Calculated properties

crystal & space group & case & method & remark & result & lab value \\
\hline
PtPdS4 & - & sheet, +3% biaxial strain in its plane & DFT (PBEsol) & - & ionization potential 6.2 eV & - \\
Bi8S9 & R-3m & - & rVV10 & - & E$_{form}$ -0.4 eV/atom & - \\
MgCdZn$_2$S$_4$ & P3m1 & ε_[0001] = -3%, uniaxial & PET-OMAD-S (machine-learned potential) & - & E$_{strain}$ 5.320 meV per atom; σ (uniaxial, tension positive) -2.631 GPa & - \\
KNaH$_2$S$_2$ & Pm & - & DFT (PBEsol) & doubtful: it includes the strain energy of another functional's geometry & E$_{form}$ -0.7 eV/atom & - \\
Cs$_3$As & P6$_3$/mmc & - & DFT (PBEsol) & doubtful & average DOS within approximately ±0.2 eV of the Fermi level 0.193 states/eV per atom & - \\
beta-LiVAsO5 & - & +1.5% uniaxial strain along [100], other dimensions held & SevenNet-0 (machine-learned potential) & - & E$_{strain}$ 0.606 meV per atom; σ (uniaxial, tension positive) 1.019 GPa & - \\
wurtzite InP & P6$_3$mc & - & vdW-DF-cx & - & arithmetic mean of the Voigt and Reuss shear moduli 29.81 GPa; Young's modulus E in the Hill approximation 77.19 GPa; stiffness matrix element C11 106.0 GPa; stiffness matrix element C12 46.17 GPa; stiffness matrix element C13 33.85 GPa & InP (F-43m): shear modulus = 34.3 GPa (isotropic average of measured elastic constants), Young's modulus = 89 GPa \\
Sn$_5$Ge & Cm & (010) in-plane biaxial strain of +3.6% & DFT (PBEsol) & - & distance from Ge to its farthest first-shell neighbor 2.760 Å; ε$_{zz}$ (z normal to the (010) plane) -3.454 % & - \\
Rh$_2$CoPtAl$_4$ & Cmmm & - & MACE-MPA-0 (machine-learned potential) & - & mean atomic volume 13 A^3/atom & - \\
PdNi & P-6m2 & - & DFT (PBEsol) & - & average DOS within approximately ±0.2 eV of the Fermi level 1.940 states/eV per atom; ⟨v$_F$⟩ 2.180 10⁵ m/s; spin polarisation of the electronic states near the Fermi level -81.78 %; largest local magnetic moment (spin contribution) 0.852 μ_B & - \\
GaPO$_4$ & I$\bar{4}$ & ε_[110] = +2.4%, uniaxial & DFT (r2SCAN) & - & E$_{strain}$ 0.635 meV per atom; σ (uniaxial, tension positive) 0.880 GPa & - \\
Ta$_2$ZnSn & Pmmm & - & PET-OMAD-S (machine-learned potential) & - & mean atomic volume 17 A^3/atom & - \\
SnS & P6$_3$mc & - & DFT-LDA & - & calculated E$_g$ (direct) 0.643 eV & SnS (α, orthorhombic): smallest direct gap = 1.3 eV \\
GaTe & - & 2D form, uniaxial ΔL/L$_0$ = +1.5% along the in-plane direction orthogonal to a shortest lattice vector & DFT (PBE) & - & ionization potential 5.3 eV & - \\
HfSnO4 & Pmc21 & on the lattice of HfTiO4 & DFT (PBEsol) & - & mean NN distance 1.967 Å; average Sn-site bond length (5 nearest neighbors) 2.018 Å & - \\
Se & P3$_1$21 & - & PBE+D3(BJ) & - & unit-cell parameter a 4.061 Å; unit-cell parameter c 5.133 Å; density 5.366 g/cm^3; mean NN distance 2.444 Å & a = 4.366, c = 4.959 Å (grey hexagonal), density = 4.79 g/cm³ (metallic, 298 K) \\